DFT results

| crystal | symmetry | experimental value | method | mean atomic volume [Å³ per atom] |
|---|---|---|---|---|
| pyrite-type MgSe2 | Pa-3 | - | r2SCAN meta-GGA | 22.6 |
| Mo2GaAlB4 | P-6m2 | - | r2SCAN meta-GGA | 10.3 |
| Na2CdPb | F-43m | volume 25.22 Å³/atom (diffraction) | r2SCAN meta-GGA | 25.0 |
| Mn2Fe2BeB4 | Immm | - | r2SCAN meta-GGA | 8.6 |
| SiN | Pnnm | - | r2SCAN meta-GGA | 12.5 |
| Sr2BiH | P4/nmm | - | r2SCAN meta-GGA | 28.3 |
| PtInAl | P4/mmm | - | r2SCAN meta-GGA | 19.5 |
| Ag2SiP2 | I-42d | - | r²SCAN+rVV10 | 18.1 |